1. orthorhombic MnWCoNi intermetallic [#69]: DFT-LDA calculated band-gap energy 0.00 eV
2. Ga6PAs5 [Cm]: GLLB-SC calculated band-gap energy 0.89 eV
3. tetragonal KH2N(100) surface [#138], 9.9 Å film: PBEsol+D3 (remark: doubtful: it includes the strain energy of another functional's geometry) surface energy 0.35 J/m^2
4. rhombohedral ordered WS1.5Te0.5 [#160], Ga substitutional on W (next to 3 S and 3 Te), 1 in 8: GGA-PBE (remark: doubtful) net spin magnetisation per cell 0.452 μB, maximum local spin moment 0.258 μB
5. orthorhombic yttrium scandium nitride YSc2N3(001) surface [#71], 4.9 Å film: GGA-PBEsol surface energy 3.37 J/m^2
6. tetragonal AgNiIn intermetallic [#107], (100) face, 6.3 Å film: r²SCAN vacuum work function 4.24 eV
7. monoclinic ordered Sn0.5Si0.5O2 [#7], neutral Sn vacancy, 24-atom cell: PBE+D3 net spin magnetisation per cell 2 μB, maximum local spin moment 0.561 μB
8. monoclinic silver indium iodide AgInI4 [#10], ultrathin sheet, 3 layers: PBE+D3 energy of cleavage 0.26 J/m^2
9. CdZn2S3 [P3m1], neutral Zn vacancy (site 2 of 4), 36-atom cell: GGA-PBEsol calculated widest DOS gap near the Fermi level E_F 1.256 eV, calculated E_LUMO − E_HOMO 0.000 eV
10. monoclinic SnSi2O6 [#5], Bi substitutional on Sn, 1 in 4: DFT-LDA net spin magnetisation per cell 1 μB, maximum local spin moment 0.180 μB
11. PbBr2 [P63mc], sheet, 2 layers: r²SCAN+rVV10 calculated direct band gap 3.168 eV; vs observed: bulk PbBr2 (Pnma): band gap = 4.1 eV (8 K, two-photon excitation spectroscopy)
12. trigonal cadmium zinc telluride Cd2ZnTe3 [#156]: AM05 calculated direct band gap 0.658 eV
13. triclinic SiCO4 [#1]: GGA-PBEsol (remark: doubtful) directional harmonic mean hole mass ⟨1/m_h*⟩⁻¹ 4.000 m₀
14. orthorhombic ordered Mg0.5Zn0.5O [#26]: rigid-ion Morse (force field) V/N 11.8 A^3/atom
15. hexagonal close-packed Ru(0001) surface, 12.7 Å film: GGA-PBEsol surface energy 3.00 J/m^2
16. orthorhombic hafnium tin oxide HfSnO4(010) surface [#65], 6.9 Å film: GGA-PBE E_vac − E_VBM 7.54 eV
17. α-quartz SiO2(0001) surface [#152], 9.1 Å film: HSE06+D3(BJ) calculated direct band gap 5.535 eV; vs observed: bulk SiO2 (P42/mnm): optical gap = 8.75 eV (single crystal, 290 K, optical absorption threshold)
18. triclinic ordered MgGe0.5Sn0.25Si0.25N2 [#1]: PET-MAD-S 1.6 (machine-learned potential) bulk modulus B 152 GPa
19. cubic ordered Zr0.75Ti0.25N [#221], Mo substitutional on Ti, 1 in 4: GGA-PBE (remark: doubtful) substitutional energy 2.78 eV
20. rhombohedral ordered GaP0.5As0.25Sb0.25(11-20) surface [#160], 6.0 Å film: GGA-PBEsol surface energy 0.69 J/m^2
21. In2GaAlAs4 [Pmm2], neutral Al-on-Ga antisite, 32-atom cell: HSE06@PBE calculated widest DOS gap near the Fermi level E_F 1.014 eV, calculated E_LUMO − E_HOMO 1.014 eV
22. scacchite (MnCl2) [#166], ultrathin sheet, 1 layer: SevenNet-l3i5 (machine-learned potential) (remark: not the ground state; doubtful: it includes the strain energy of another functional's geometry) E_f -1.15 eV/atom
23. tetragonal lead tin titanium oxide Pb2SnTiO6 [#99], neutral Pb antisite on the Sn site, 40-atom cell, from the pure elements: r²SCAN+SOC (remark: doubtful: it includes the strain energy of another functional's geometry) defect formation energy 3.22 eV
24. hexagonal ordered In0.5Ga0.5Se [#186], ultrathin sheet, 2 layers: optB88-vdW (remark: doubtful) directional harmonic mean hole mass ⟨1/m_h*⟩⁻¹ 1.893 m₀
25. rhombohedral ordered In0.5Ga0.5S0.5Se0.5 [#160], ultrathin sheet, 3 layers: PBE0@PBE calculated direct band gap 2.292 eV
26. rhombohedral SnSb2Te4 [#166], ultrathin sheet, 2 layers: r²SCAN+rVV10 mean nearest-neighbor separation 3.059 Å, out-of-plane distance between the outermost atoms 25.20 Å, average interlayer spacing 14.12 Å
27. trigonal ordered Ga0.5Al0.5As [#156], Pb substitutional on Al (site 3 of 3), 1 in 12: r²SCAN cell length a 4.024 Å, cell parameter along the c axis 19.89 Å, doped-site bond distance d_avg, averaged over the 4 nearest neighbours 2.718 Å, ΔV/V (per-atom volumes) 1.849 %
28. rutile IrO2, Hf substitutional on Ir, 1 in 8: GGA-PBEsol DOS near E_F (about ±0.4 eV) 0.445 states/eV per atom
29. orthorhombic barium cadmium arsenide Ba2CdAs2(100) surface [#36], 6.8 Å film: GGA-PBEsol calculated direct band gap 0.739 eV
30. tetragonal WGeSi [#107]: r²SCAN (remark: doubtful: it includes the strain energy of another functional's geometry) E_f -0.07 eV/atom
31. FePd [P-6m2]: MEAM (force field) elastic stiffness c44 29.72 GPa, ν_H 0.381, v_L (polycrystal) 4.843 km/s, transverse sound velocity v_t of the polycrystalline aggregate 2.125 km/s, Debye temperature from elastic constants 298.8 K
32. monoclinic W2MoGeSi5 [#8]: PET-OMat-S (machine-learned potential) bulk modulus B 202 GPa